Computed values

crystal  space group  system  method  remark  result  expt.
NaLaMn2O6  P4/mmm  +1.6% uniaxial strain along [110], other dimensions held  MACE-MPA-0 (machine-learned potential)  not the ground state  energy relative to the unstrained cell 2.321 meV/atom; uniaxial stress, positive in tension 3.963 GPa  -
orthorhombic Ag₃CuIn₈ intermetallic  No. 21  under biaxial strain of -3% in the (001) plane  r²SCAN  -  mean in-plane stress, positive in tension -5.077 GPa  -
monoclinic Ta₃W₄Ag intermetallic  No. 6  under an applied pressure of 10 GPa  GGA-PBE  -  density of states within about 0.2 eV of the Fermi level 0.687 states/eV per atom  -
simple cubic Bi  -  -  SevenNet-0 (machine-learned potential)  -  volume 35.3 Å³/atom  Bi (R-3m): volume = 35.38 Å³/atom (diffraction)
rock salt SrSe  -  -  PET-OMat-S (machine-learned potential)  -  volume 31.3 Å³/atom  volume = 30.23 Å³/atom (diffraction)
trigonal copper cadmium tin oxide Cu₂CdSnO₄  No. 164  under biaxial strain of +0.5% in the (101̄0) plane  GGA-PBEsol  -  volume 14.5 Å³/atom  -
monoclinic rubidium niobium oxide RbNbO₃  No. 6  at the lattice parameters of KNbO₃  GW (G0W0 from PBE)  -  calculated smallest direct gap 3.826 eV  -
tetragonal SnGeS₂  No. 123  -  PET-OMAD-S (machine-learned potential)  -  elastic constant C44 14.31 GPa; Poisson's ratio (Hill average) 0.319; longitudinal speed of sound in a polycrystal 4.615 km/s; transverse speed of sound in a polycrystal 2.381 km/s; elastic Debye temperature 285.9 K  -
CoNiSnSi  P4mm  -  AM05  -  volume 13.5 Å³/atom  -
Ca3Hf3Cd2C2  P-4m2  -3% biaxial strain in the (001) plane  r²SCAN  doubtful: the average over energy may be far from the value at the Fermi level itself, and can even change the other way  density of states within about 0.2 eV of the Fermi level 0.674 states/eV per atom  -
ReO3-type WO₃  -  +1.6% strain applied along the [001] axis  LDA  -  density 6.996 g/cm³; mean distance to the nearest neighbour 1.899 Å; shortest distance from W to its first shell of neighbours 1.891 Å; longest distance from W to its first shell of neighbours 1.923 Å; mean transverse strain -0.104 %  unstrained WO3 (P21/c): density = 7.16 g/cm³
rhombohedral lithium iron cobalt oxide Li₄Fe₃CoO₈  No. 166  -  LDA  -  density of states within about 0.4 eV of the Fermi level 0.616 states/eV per atom; spin polarisation near the Fermi level -71.64 %; largest spin moment on one atom 1.029 μB  -